First-principles data

| compound | space group | system | theory | cell volume per atom [Å³ per atom] | measured |
|---|---|---|---|---|---|
| Ir5 Rh1 Si4 | C2/m | (001) biaxial strain, ε = +2.4% | PET-OMat-S (machine-learned potential) | 14.9 | - |
| O2 Te1 | C2/c | - | HSE06+D3(BJ) | 15.1 | O2 Te1 (P41212): volume 14.70 Å³/atom (diffraction) |